DFT results

Fe3Co4Si [R-3m]
functional: r²SCAN
volume per atom: 11.2 Å3/atom

Sb4Te3Se3 [R3m]
functional: rev-vdW-DF2
volume per atom: 29.8 Å3/atom

Ba4As2I [R-3m]
functional: r2SCAN+rVV10
volume per atom: 46.2 Å3/atom

NiSi26C27 [F-43m]
functional: r²SCAN
volume per atom: 10.4 Å3/atom

Mn2ZnN [P21/m]
functional: r²SCAN
volume per atom: 11.8 Å3/atom

Ba2Ga2O5 [Pbca]
functional: r²SCAN
volume per atom: 15.9 Å3/atom

PrMg5 [P6/mmm]
functional: revTPSS
volume per atom: 25.3 Å3/atom

Ca10AlTi8TaSi10O50 [P-1]
functional: r²SCAN
volume per atom: 11.5 Å3/atom

Sr2MnSn2O8 [C2/m]
functional: r2SCAN+U
volume per atom: 14.0 Å3/atom

Sr3WO6 [P21/c]
functional: r2SCANh
volume per atom: 14.7 Å3/atom

ZrGeTe3 [R-3]
functional: r2SCAN+rVV10
volume per atom: 30.3 Å3/atom

GaTiTaO6 [P42nm]
functional: r²SCAN
volume per atom: 10.7 Å3/atom

HfZr7V16O56 [R-3]
functional: r²SCAN
volume per atom: 17.7 Å3/atom

PtGaO4 [I41md]
functional: r²SCAN
volume per atom: 10.4 Å3/atom

YCuTe2 [P2/m]
functional: r2SCANh
volume per atom: 28.1 Å3/atom

Y2Ni4Ga3 [R-3m]
functional: r²SCAN
volume per atom: 15.5 Å3/atom

LiPrO2 [P21/c]
functional: r²SCAN
volume per atom: 12.7 Å3/atom

AgMg3O4 [Pm-3m]
functional: r²SCAN
volume per atom: 10.2 Å3/atom

HfSn15H64 [P1]
functional: rev-vdW-DF2
volume per atom: 15.6 Å3/atom

Nd4Rh7Bi6 [Im-3m]
functional: r²SCAN
volume per atom: 21.9 Å3/atom

Li4Hf3S8 [R-3m]
functional: r2SCAN+rVV10
volume per atom: 18.5 Å3/atom

Ag18Bi5RuSe18 [P1]
functional: r2SCAN+rVV10
volume per atom: 23.1 Å3/atom

HfSi2O6 [P42/mnm]
functional: r²SCAN
volume per atom: 9.3 Å3/atom

Hf4ZrN4 [C2/m]
functional: r²SCAN
volume per atom: 13.0 Å3/atom

LiNiRuSi [F-43m]
functional: r²SCAN
volume per atom: 11.1 Å3/atom

Ga2GeS [I-42d]
functional: r2SCANh
volume per atom: 21.9 Å3/atom

LuMg24Al15N32 [P1]
functional: r2SCANh
volume per atom: 10.9 Å3/atom

LuBi2O4Cl [P4/mmm]
functional: r2SCAN+D4
volume per atom: 16.2 Å3/atom
lab value: volume = 16.18 Å³/atom (diffraction)

Cs3PbSb3 [Cm]
functional: r2SCAN+rVV10
volume per atom: 44.7 Å3/atom

Ca4PtGa3 [Pmm2]
functional: r²SCAN
volume per atom: 25.4 Å3/atom

In5Sn6 [C2/m]
functional: r2SCAN+rVV10
volume per atom: 27.3 Å3/atom

Cu2GeSeS2 [Imm2]
functional: r²SCAN
volume per atom: 19.3 Å3/atom